Calculations on Y2AgCu3 (space group P4mm) with LDA (remark: doubtful: it includes the strain energy of another functional's geometry) yield a heat of formation of -0.2 eV/atom.

With r2SCAN, we obtain for monoclinic scandium orthoniobate (space group #15) a calculated lowest direct band-gap energy E_dir of 3.895 eV. Experiment gives ScNbO4 (monoclinic wolframite-type, P2/c) a band gap of 4.8 eV (powder, UV-vis diffuse reflectance).

With PET-OMAD-S (machine-learned potential), we obtain for WMoRu2 (space group Cmmm) a cell volume per atom of 14 A^3/atom.

With PET-OMAD-S (machine-learned potential), we obtain for hexagonal SrAuP (space group #187) a heat of formation of -0.9 eV/atom.

With HSE06, we obtain for CaLa2Ru (space group R-3m) a Debye temperature from elastic wave velocities of 155.2 K.

With LAK, we obtain for trigonal RbScGeBr₆ (space group #149) a cell volume per atom of 36 A^3/atom.

Calculations on monoclinic KRbLaYTe₄ (space group #10) (biaxial ε∥ = +0.8%, (001) plane) with PBEsol (remark: without LO-TO splitting) yield a highest Γ-point phonon frequency of 161 cm-1.

With SevenNet-0+D3(BJ) (machine-learned potential), we obtain for tetragonal ordered CdSe₀.₅Te₀.₅ (space group #122) a softest optical mode frequency at q = 0 (negative if unstable) of 31.95 cm-1.

With PBEsol, we obtain for orthorhombic ordered Mg₀.₇₅Hg₀.₂₅O (space group #65) (remark: without LO-TO splitting) a highest Γ-point phonon frequency of 557 cm-1.

Calculations on Ga2Al3As5 (space group Cm) (-2.4% uniaxial strain along [100]) with r2SCAN+D4 yield a cell volume per atom of 22 A^3/atom.

With r2SCAN, we obtain for monoclinic CaFeS₂O₈ (space group #12) a maximum local spin moment of 3.538 μB.

Calculations on tetragonal Sc₃CoAu₂ (space group #123) with BLYP yield a heat of formation of -0.7 eV/atom.